Compound; Symmetry; Case; Functional; Remark; Result; measured
2H-SiC; P63mc, No. 186; starting from the wurtzite structure; DFT-LDA; -; ΔHf -0.3 eV atom⁻¹; SiC (β, cubic, F-43m): formation enthalpy -65.3 kJ/mol (298 K)
TiNbO4; P-421m, No. 113; -; DFT (PBE); -; atomic volume 11 A^3/atom; -
PtNi7Si8; Cm, No. 8; uniaxially strained by +1.5% along [010]; MACE-MPA-0 (machine-learned potential); -; atomic volume 13 A^3/atom; -
wurtzite ZnS; -; uniaxial [11-20] strain of -3.6%, laterally clamped; HSE06@PBE; -; calculated direct band gap 3.477 eV; unstrained ZnS (2H, P63mc): band gap 3.91 eV (2 K, gap at Gamma)
Rb4SnO4; P-1; +3% uniaxial strain along [100]; WC; -; electron band mass 0.41 m0; -
RuAu4; R-3m, No. 166; biaxially strained by +1.5% in the (0001) plane; SevenNet-0 (machine-learned potential); -; "elastic strain energy 4.507 meV/atom; mean in-plane stress σ∥ (positive = tensile) 2.625 GPa"; -
FeB-type HfSi; -; -; DFT (PBEsol); -; "theoretical density 10.27 g/cc; average distance from each atom to its closest neighbor 2.569 Å; length of lattice vector a 6.829 Å; lattice parameter b 3.761 Å; unit-cell parameter c 5.205 Å; mean bond length between the Hf site and its 7 nearest neighbours 2.734 Å"; density 10.27 g/cm³ (FeB type), a = 6.889, b = 3.772, c = 5.223 Å (diffraction, on the paper's own axes)
Li3Ru3PdO8; R-3m; -; PET-OMat-S (machine-learned potential); -; "C44 22.19 GPa; νH 0.390; polycrystalline longitudinal sound velocity 4.718 km s⁻¹; polycrystalline transverse sound velocity 2.001 km s⁻¹; Debye temperature from elastic constants 308.8 K"; -
AgBr; F-43m; +1% biaxial strain in the (001) plane; DFT (PBE); without LO-TO splitting; maximum zone-center phonon frequency (no LO-TO splitting) 97 cm-1; unstrained AgBr (Fm-3m): highest zone-centre phonon 85 cm⁻¹ (25 K, far-infrared reflection)
beta-Lu2Si2O7; -; uniaxially strained by -1.2% along [100]; DFT (PBEsol); -; "lowest optical-branch frequency at the BZ center (negative for an imaginary mode) 89.94 cm-1; ⟨ε∞⟩ 3.317; n∞ (orientational average) 1.821"; Lu2Si2O7 (C2/m): refractive index 1.74 (Ce-doped)
TiPt7Si5Ge3; Pm; +0.75% uniaxial strain along [100]; DFT (PBE); -; DOS within ~0.4 eV of EF 0.402 states/eV per atom; -
ScY3O6; P-3m1; -; DFT (PBEsol); -; atomic volume 14 A^3/atom; -